First-principles data

crystal; space group; system; functional; remark; result; observed
2H-MoS2; P63/mmc; substitutional Re on the Mo site, 1 in 8; DFT-PBEsol; doubtful; "net μ_spin per cell 0.000 μ_B; max. atomic spin moment m_s 0.000 μ_B"; -
Ti3SnS8 (titanium tin sulfide); -; substitutional Bi on the Ti site in a sheet, 1 in 9; r2SCAN+rVV10; doubtful: it includes the strain energy of another functional's geometry; substitution energy 4.45 eV; -
3R-CaSi2; R-3m; -; DFT-PBEsol; -; volume per atom 21.9 Å³ per atom; CaSi2 (P-3m1): volume 22.25 Å³/atom (diffraction)
WMoAl10 intermetallic; P312; neutral W-on-Al antisite (site 3 of 5), 36-atom cell, from the pure elements; DFT-PBE; -; formation energy E_f 1.14 eV; -
Bi1 Br6 Sb1; C2; -; DFT-PBE; doubtful: it includes the strain energy of another functional's geometry; E_mix (ref. BiBr3 and SbBr3, both C2/m) 0.314 meV/atom; -
RuCoNiPt2Al5; Amm2; -; DFT-PBEsol; -; "density of states within about 0.4 eV of the Fermi energy 0.392 states/eV per atom; spin polarization near the Fermi level -4.91 %; max. atomic spin moment m_s 0.748 μ_B"; -
BaCd2P2 (barium cadmium phosphide); P-3m1; (10-11) surface, 6.9 Å film; DFT-PBE; -; electron affinity χ 2.58 eV; -
TaW3Mo2 intermetallic; Amm2; -; DFT-PBE; doubtful: it includes the strain energy of another functional's geometry; formation energy from the elements -0.07 eV/atom; -